First-principles data

At the DFT (LDA) level, the Re-Fe compound Re$_5$Fe$_3$ in Cmmm (on the lattice of Mn5Fe3) shows a mean density of states in a window of roughly ±0.2 eV centred on E$_F$ of 0.697 states/eV per atom.

At the mBJ level, the cadmium zinc oxide CdZn$_7$O$_8$ in P3m1 (+2% biaxial strain in the (11-20) plane, other dimensions held) shows a calculated band-gap energy of 1.72 eV.

According to PET-MAD-S 1.6 (machine-learned potential), Pd4Ag2ZnGa in P4/mmm has a G$_{VRH}$ of 45.02 GPa, a Young's modulus E in the Hill approximation of 120.3 GPa, an elastic constant C$_{11}$ of 174.6 GPa, an elastic constant C$_{12}$ of 81.78 GPa, an elastic constant C$_{13}$ of 109.0 GPa and an elastic constant C$_{33}$ of 150.8 GPa.

At the DFT-r2SCAN level, the Pd-Ni-Ag compound PdNi$_4$Ag in F$\bar{4}$3m (on the lattice of PdCu4Ag) shows an average nearest-neighbor distance of 2.536 angstrom and a mean distance d$_{avg}$ of the 6 nearest atoms from the Ni site of 2.405 angstrom.

At the PET-OMat-S (machine-learned potential) level, the Co-Cu-In compound Co$_2$Cu$_3$In$_5$ in P3m1 (remark: without LO-TO splitting) shows a highest optical phonon frequency at Γ of 235 cm-1.

Experiment gives BiInS3 (Pnma) a band gap of 1.3 eV (film, 500 nm, optical absorption). According to HSE06+D3, the bismuth indium sulfide BiInS$_3$ in R3m has a calculated band-gap energy of 1.86 eV.

At the DFT-HSE06 level, the Ta-Nb-Mo-W compound TaNb$_2$MoW$_{12}$ in Fmmm shows a calculated band-gap energy of 0.00 eV.

According to PET-OMat-S (machine-learned potential), the Ba-Ni-In-Ga compound Ba$_2$Ni$_4$In$_3$Ga in P$\bar{4}$m2 has a formation energy per atom of -0.18 eV/atom.

At the rSCAN level, A15 AuNb$_3$ shows a mean density of states in a window of roughly ±0.2 eV centred on E$_F$ of 1.443 states/eV per atom.

According to GW (G₀W₀@PBE), the barium yttrium lithium sulfide BaYLiS$_3$ in P2$_1$/m has a calculated E$_g$ (direct) of 3.121 eV.

At the DFT (LDA) level, Na$_2$CsSbSe$_4$ in I$\bar{4}$2m shows a calculated band-gap energy of 1.44 eV.

At the MACE-MPA-0 (machine-learned potential) level, the Ru-Rh-Ni-Al compound Ru$_4$Rh$_2$NiAl$_7$ in C2/m (at 6 GPa) shows an atomic volume of 13.0 Å^3/atom.

At the BEEF-vdW level, the Ti-Pd-Bi compound TiPd$_6$Bi in P4/mmm shows a calculated band-gap energy of 0.00 eV.

According to DFT-PBEsol, the indium manganese zinc fluoride In$_2$MnZnF$_6$ in Fm$\bar{3}$m has an elastic-constant Debye temperature T$_D$ of 294.4 K.

At the SevenNet-0 (machine-learned potential) level, the sodium barium cadmium antimonide NaBaCdSb in P$\bar{4}$3m shows a maximum phonon frequency at Γ (simulation cell) of 121.5 cm-1 and a ΔE relative to the F$\bar{4}$3m configuration of 59.54 meV/atom.

According to DFT-PBEsol, Al3O in P6322 has a formation energy per atom of -0.64 eV/atom.

According to r²SCAN-L, the chromium manganese selenide Cr$_3$MnSe$_8$ in R$\bar{3}$m (-3% biaxial strain in the (0001) plane) has a mean density of states in a window of roughly ±0.4 eV centred on E$_F$ of 0.492 states/eV per atom, a spin polarisation of the electronic states near the Fermi level of 66.54 % and a largest single-site spin moment (m$_{max}$) of 3.018 Bohr magnetons.

According to DFT-PBEsol, the strontium iron copper oxide Sr$_2$FeCuO$_4$ in C2/m has an atomic volume of 14.8 Å^3/atom.

According to PBEsol+DMFT, the lithium aluminum titanium selenide LiAlTiSe$_4$ in I$\bar{4}$ has a calculated band-gap energy of 1.70 eV.

According to DFT-PBEsol, the lanthanum manganese platinum arsenide La$_2$MnPt$_3$As$_4$ in P$\bar{4}$m2 (spins alternating (110) planes) has an atomic volume of 19.1 Å^3/atom.

At the MS-B86bl level, GeC (germanium carbide) in P$\bar{4}$m2 (on the lattice of SiC) shows a mean density of states in a window of roughly ±0.2 eV centred on E$_F$ of 0.280 states/eV per atom.

According to SCAN+rVV10, W$_3$NbS$_7$Te in P3m1 has an atomic volume of 19.2 Å^3/atom.

According to DFT-r2SCAN, the Li-Cu compound LiCu$_3$ in Pm$\bar{3}$m has a formation energy per atom of 0.00 eV/atom.

According to rev-vdW-DF2, the Zr-Sc-Pt-Zn compound ZrSc$_2$Pt$_3$Zn$_3$ in Amm2 has a calculated band-gap energy of 0.00 eV.